Calculations on Mg2HfTiO6 (No. 146) (+0.75% axial strain in the [0001] direction) with HISS yield a calculated electronic band gap of 6.18 eV.
Calculations on CuInSiTe4 (No. 82) with HSE06 yield a V/N of 31.9 Å3/atom.
Calculations on Sr2Ni2Si5Ge (No. 38) with LDA yield an electronic density of states near the Fermi level (within about 0.4 eV) of 0.315 states/eV per atom.
With PBEsol, we obtain for Na2TaBiO6 (No. 146) ((0001)-plane biaxial strain: -0.8%) a static k value of 42.5.
With r2SCAN, we obtain for Ti3Nb2Zn (No. 65) an electronic density of states near the Fermi level (within about 0.2 eV) of 1.268 states/eV per atom, an isotropically averaged Drude plasma energy of 4.324 eV and a directionally averaged resistivity–mean free path product of 8.789 10⁻¹⁶ Ω m².
With r²SCAN+D3(BJ)-ATM, we obtain for Zn5HgO6 (No. 12) (remark: doubtful: the gap is so narrow that the bands may be inverted) a conduction-band effective mass of 0.17 m_0.
Calculations on AsSeCl (P3m1) with PET-MAD-S 1.6+D3(BJ) (machine-learned potential) yield an E_form of -0.44 eV per atom.
Calculations on ScHOSe (P21/m) with r2SCAN yield a static k value of 16.3.
With r2SCAN, we obtain for ZnSn (No. 187) a crystal density of 6.912 g/cm³, a mean nearest-neighbour (NN) spacing of 2.925 Å, a lattice parameter a of 3.455 Å, a lattice constant c of 4.278 Å and a mean Zn-site bond distance (CN = 12) of 3.190 Å.
With r²SCAN+D3(BJ), we obtain for VZnBr4 (No. 12) (remark: not the ground state) an E_form of -1.30 eV per atom.
With PET-OMat-S (machine-learned potential), we obtain for NaZn2AlTe4 (No. 121) a bulk elastic modulus of 34 GPa.
Calculations on HfTiAg2 (No. 99) with PET-MAD-S 1.6 (machine-learned potential) yield a Hill-averaged shear modulus G_H of 48.40 GPa, a Young's modulus E in the Hill approximation of 128.6 GPa, a single-crystal elastic constant C11 of 161.2 GPa, a single-crystal elastic constant C12 of 121.7 GPa, a single-crystal elastic constant C13 of 106.2 GPa and a single-crystal elastic constant C33 of 144.5 GPa.
Calculations on PtCuAgSb (No. 216) with HSE06 yield an electronic density of states near the Fermi level (within about 0.2 eV) of 0.246 states/eV per atom and a Fermi velocity averaged over the Fermi surface of 9.427 10⁵ m/s.
Calculations on SrBi2O6 (P-31m) (at 6 GPa) with r2SCAN yield a V/N of 14.9 Å3/atom. As measured, SrBi2O6 (P-31m) at ambient pressure has a volume of 15.77 Å³/atom (diffraction).
With MACE-MPA-0 (machine-learned potential), we obtain for TiNb2Au9 (No. 164) a bulk elastic modulus of 147 GPa.
With HSE06, we obtain for Au2AgSn2 (P3m1) (on the lattice of Pd2AgSn2) an electronic density of states near the Fermi level (within about 0.2 eV) of 0.351 states/eV per atom.
Calculations on ScCo2Sn (Fm-3m) (+3% biaxial strain in the (001) plane) with PET-OMat-S (machine-learned potential) yield a strain energy per atom of 18.73 meV per atom and an average of the two in-plane principal stresses (tension taken as positive) of 6.483 GPa.
Calculations on InGa5As3Sb3 (No. 156) (+2.4% (0001) biaxial strain, out-of-plane dimension fixed) with LDA yield a calculated electronic band gap of 0.00 eV.
Calculations on V3PtN (No. 221) with PET-OMAD-S (machine-learned potential) yield a V/N of 11.7 Å3/atom.
With r2SCAN, we obtain for V2NiSi2 (P4/mbm) a V/N of 12.4 Å3/atom.
With SevenNet-l3i5 (machine-learned potential), we obtain for Ru2CoAl3 (No. 65) a Hill-averaged shear modulus G_H of 76.02 GPa, a Young's modulus E in the Hill approximation of 204.9 GPa, a ν_H of 0.348, a longitudinal sound velocity v_l (polycrystalline) of 6.695 km/s, a speed of sound (shear waves, polycrystal) of 3.234 km/s and a Debye characteristic temperature from elastic data of 460.0 K.
Calculations on C11b Cr2Al (I4/mmm) (-2% uniaxial strain along [100]) with HSE06 yield a V/N of 12.1 Å3/atom.
Calculations on LaAg5 (No. 216) with r2SCAN yield a lattice parameter a of 7.890 Å, a crystal density of 9.172 g/cm³ and a mean nearest-neighbour (NN) spacing of 2.935 Å.
With HSE06, we obtain for Y3AlN4 (No. 166) (in the unit cell of Sc3AlN4) a calculated electronic band gap of 0.73 eV.
With r2SCAN, we obtain for Co3NiAl4 (No. 229) an electronic density of states near the Fermi level (within about 0.2 eV) of 0.355 states/eV per atom, a DOS spin polarization near E_F of 46.55 % and a maximum atom-resolved spin moment of 0.650 Bohr magnetons.
With PBEsol+D3, we obtain for Au2HgSiS3Se (Cm) a V/N of 21.2 Å3/atom.
Calculations on germanium(IV) oxide (GeO2) (No. 72) (at 6 GPa) with LDA (remark: doubtful: it relaxed to a cell whose proportions differ from the given one's by over 8%) yield a V/N of 11.1 Å3/atom. When GeO2 (P42/mnm) at ambient pressure is measured, the volume is 9.23 Å³/atom (diffraction).
With r2SCAN, we obtain for CaIrAl4Si2 (No. 123) an electronic density of states near the Fermi level (within about 0.2 eV) of 0.184 states/eV per atom.
Calculations on NaBe4As3 (No. 166) with r²SCANh yield a calculated minimum direct energy gap of 2.534 eV.
With HSE06, we obtain for ScGa4AlAs6 (No. 156) a calculated electronic band gap of 1.45 eV.
With MACE-MPA-0 (machine-learned potential), we obtain for Ir2InGa (No. 123) a softest optical mode frequency at q = 0 (negative if unstable) of 57.26 cm-1.
With r2SCAN, we obtain for Na2ThP2 (P-3m1) (remark: without LO-TO splitting) an ω_max(Γ) of 268 cm-1.